Task: estimate the DFT (PBEsol) result for Ca4Pd4ZnAg [C2/m].
Answer: average volume per atom 20.9 A^3/atom

Q: What does TASK give for ZnCd2Se3 [P3m1]?
A: The calculated direct band gap is 2.008 eV.
Experiment gives ZnCd2Se3 (alloy, P63mc) a band gap of 1.99 eV (295 K, photoluminescence).